Ba5Bi2O2(010) (space group No. 12), 11.1 Å thick; MACE-MPA-0+D3(BJ) (machine-learned potential); surface formation energy: 0.47 J/m^2
Zr4InSiC2 (space group P-6m2), neutral C interstitial, 32-atom cell, from the pure elements; r²SCAN; formation energy: 0.46 eV
germanium (Ge) (space group No. 166); PBEsol; average volume per atom: 19.0 A^3/atom [experimental value: Ge (Fd-3m): volume = 22.64 Å³/atom (298 K, diffraction)]
MgSc2CSb (space group No. 123), neutral C self-interstitial, simulation box of 30 atoms; WC; density of states within about 0.4 eV of the Fermi energy: 0.382 states/eV per atom
Ra2SrPtO6 (space group No. 225), Y-for-Ra substitution, substituted fraction x = 1/8; r²SCAN; cell parameter a: 8.589 Å; average bond length at the dopant site (12 nearest neighbors): 2.846 Å; per-atom volume change ΔV/V_0: -2.192 %
magnesium sulfate (MgSO4) (space group No. 141); r²SCAN+rVV10; average volume per atom: 10.0 A^3/atom [experimental value: MgSO4 (Pnma): volume = 11.30 Å³/atom (4 K, diffraction)]
MgGeP2 (space group I-42d), Ag substituting for Mg, 10% Ag; PBEsol (remark: doubtful); M_tot per cell: 0.295 μ_B; largest atomic spin magnetic moment: 0.036 μ_B
FeNi4Zn3 (space group P4/mmm), Ag substituting for Ni (next to 4 Fe, 4 Ni and 4 Zn), 6.25% Ag; r²SCAN; density of states within about 0.4 eV of the Fermi energy: 0.476 states/eV per atom; DOS spin polarization near E_F: -32.68 %; M_tot per cell: 14.94 μ_B; largest atomic spin magnetic moment: 3.112 μ_B
LaPdNi3B (space group No. 191); r²SCAN; cell parameter a: 5.162 Å; c-axis lattice parameter: 7.162 Å
4H-silicon carbide (space group No. 186), neutral interstitial Co atom, simulation box of 72 atoms; M08-SO (remark: doubtful); calculated largest spacing between adjacent energy levels near the Fermi level: 4.497 eV; calculated HOMO-LUMO gap: 4.497 eV [experimental value: undoped SiC (4H, P63mc): band gap = 3.3 eV (indirect)]
Ga3Al4As2Sb5 (space group No. 1), In-for-Al substitution (site 3 of 4), substituted fraction x = 1/8; PBEsol; calculated largest spacing between adjacent energy levels near the Fermi level: 0.402 eV; calculated HOMO-LUMO gap: 0.402 eV
KTlTe2 (space group No. 140), In-for-Tl substitution, substituted fraction x = 1/8; LDA (remark: doubtful: it includes the strain energy of another functional's geometry); energy of substitution: -0.71 eV